Compound & Symmetry & Case & Method & Remark & Result & experimental value \\
\hline
rhombohedral ScSbCo$_{2}$O$_{6}$ & R3 & - & DFT-r2SCAN & not the ground state & atomic volume 11.0 Å^3/atom & - \\
trigonal B$_{4}$N$_{3}$As & P3m1 & (0001)-plane biaxial strain: +1.2% & DFT-r2SCAN & doubtful & strain energy 2.558 meV/atom & - \\
TiPd7 & Fm-3m & -1.5% biaxial strain in the (001) plane & DFT-HSE06 & - & density of states within about 0.2 eV of the Fermi energy 0.571 states/eV per atom; strain energy 4.007 meV/atom; average in-plane stress (σ$_{xx}$ + σ$_{yy}$)/2 (tensile > 0) -2.817 GPa & - \\
3R-GaSe & - & - & SCAN+rVV10 & - & atomic volume 24.4 Å^3/atom & GaSe (P63/mmc): volume 24.13 Å³/atom (diffraction) \\
tetragonal Ga$_{4}$PAs$_{2}$Sb & I-4 & - & TM & - & atomic volume 23.2 Å^3/atom & - \\
tetragonal MnCo$_{2}$Pd & P4mm & - & PET-OMat-S (machine-learned potential) & - & elastic stiffness c44 93.55 GPa; Poisson's ratio (Voigt–Reuss–Hill average) 0.336; longitudinal wave velocity of the polycrystalline aggregate 5.082 km/s; v$_{t}$ (polycrystal) 2.526 km/s; elastic Debye temperature θ$_{D}$ 360.7 K & - \\
orthorhombic Ag$_{2}$GeS$_{2}$Te & Imm2 & - & SCAN & doubtful: it includes the strain energy of another functional's geometry & formation enthalpy -0.21 eV/atom & - \\
tetragonal MoRu$_{2}$Ag & P4/mmm & - & DFT-PBEsol & - & atomic volume 14.7 Å^3/atom & - \\
tetragonal Ti$_{3}$NbRu$_{4}$ & P4/mmm & - & DFT-r2SCAN & - & theoretical E$_{gap}$ 0.00 eV & - \\
triclinic Na$_{2}$BeGeSe$_{3}$S & P1 & (001)-plane biaxial strain: +0.75% & DFT (LDA) & - & theoretical E$_{gap}$ 2.02 eV & - \\
Zr3Ga & Pm-3n & on the lattice of Ti3Ga & MS-B86bl & - & density of states within about 0.2 eV of the Fermi energy 0.994 states/eV per atom & - \\
rock-salt LaN & - & - & PET-MAD-S 1.6 (machine-learned potential) & - & formation enthalpy -1.65 eV/atom & formation enthalpy -72 kcal/mol, or -1.56 eV/atom (298 K) \\
tetragonal Na$_{2}$LiGaI$_{4}$ & I4/mmm & - & DFT-r2SCAN & - & atomic volume 32.9 Å^3/atom & - \\
trigonal K$_{3}$NaMoWO$_{8}$ & P3m1 & - & WC & - & theoretical E$_{gap}$ 4.63 eV & - \\
hexagonal RbCl & P6$_{3}$/mmc & - & DFT-HSE06 & - & cell parameter a 4.595 angstrom; unit-cell parameter c 8.080 angstrom; mass per unit volume 2.718 g cm⁻³; mean nearest-neighbour distance 3.334 angstrom; avg. distance from Cl to its 6 NNs 3.334 angstrom & RbCl (Fm-3m): density 2.86 g/cm³ \\
rhombohedral VInO$_{2}$ & R-3m & - & rMS-RPBEl & - & net magnetic moment μ 0.44 μB per atom & - \\
orthorhombic PtSi & - & - & r2SCAN+SOC & - & atomic volume 15.0 Å^3/atom & volume 14.95 Å³/atom (diffraction) \\
rhombohedral Ca$_{4}$As$_{2}$BrI & R-3m & shear strain of +4.5% between the [11-20] and [1-100] directions & DFT-PBEsol & without LO-TO splitting & highest phonon wavenumber at q = 0 (without LO–TO splitting) 237 cm⁻¹ & - \\
γ-Si3N4 & Fd-3m & +3% biaxial strain in the (111) plane & DFT-PBEsol & without LO-TO splitting & highest phonon wavenumber at q = 0 (without LO–TO splitting) 893 cm⁻¹ & unstrained Si3N4 (P63/m): highest zone-centre phonon 1047 cm⁻¹ (Raman) \\
tetragonal Rb$_{2}$ZnGeTe$_{4}$ & I-42m & - & DFT-PBEsol & - & B$_{0}$ 19 GPa & - \\
trigonal BaSrCa$_{2}$O$_{2}$S$_{2}$ & P3m1 & - & DFT-HSE06 & - & lowest optical-branch frequency at the BZ center (negative for an imaginary mode) 53.31 cm⁻¹ & - \\
monoclinic K$_{2}$ScSbTe$_{2}$S$_{2}$ & P2/m & - & DFT-PBEsol & - & formation enthalpy -0.99 eV/atom & - \\
rhombohedral AlZn$_{3}$ & R-3m & - & DFT-HSE06 & doubtful: it relaxed to a cell whose proportions differ from the given one's by over 8% & B$_{0}$ 72 GPa & - \\
orthorhombic BiTaO$_{4}$ & Cmc2$_{1}$ & - & DFT-r2SCAN & - & average electronic part of the relative permittivity 5.495; long-wavelength refractive index n$_{∞}$ averaged over polarisation directions 2.344 & - \\